First-principles data

Calculations on YAl2CNO (R-3m) with HISS yield a me* of 0.40 m_e.
With r2SCAN, we obtain for NiTiGe (P-6m2) an electronic density of states near the Fermi level (within about 0.2 eV) of 0.625 states/eV per atom and an avg. Fermi velocity vF of 3.180 10⁵ m/s.
With PET-OMat-S (machine-learned potential), we obtain for C54 TiGe₂ (Fddd) a volume per atom of 16.2 Å³ per atom. In experiments on it, the volume is 15.97 Å³/atom (diffraction).
Calculations on CaSrO₄ (C2) with r2SCAN (remark: without LO-TO splitting) yield a maximum zone-center phonon frequency (no LO-TO splitting) of 886 cm^-1.
Calculations on ReBaN₃ (Cmcm) (keeping the BaMnN₃ lattice) with HISS+SOC yield an electronic density of states near the Fermi level (within about 0.2 eV) of 0.242 states/eV per atom.
Calculations on In₃Zn₃AsP₂Te₃ (Cm) with BLYP+D3 yield a hole effective mass (harmonic mean over directions) of 0.159 m_e.
With PBEsol, we obtain for Sr2TiRuO6 (Fm-3m) an electronic density of states near the Fermi level (within about 0.4 eV) of 0.306 states/eV per atom, a spin polarization ratio near the Fermi energy of -31.04 %, a G_VRH of 101.1 GPa, a modulus of elasticity (Hill average) of 257.6 GPa, a highest Γ-point phonon frequency of the simulation cell of 812.6 cm^-1 and a largest local spin magnetic moment μ_spin of 1.116 μ_B.
Calculations on Ti8Fe2ZnCd (I4/mmm) (-0.75% uniaxial strain along [001]) with r2SCAN+rVV10 yield a volume per atom of 15.4 Å³ per atom.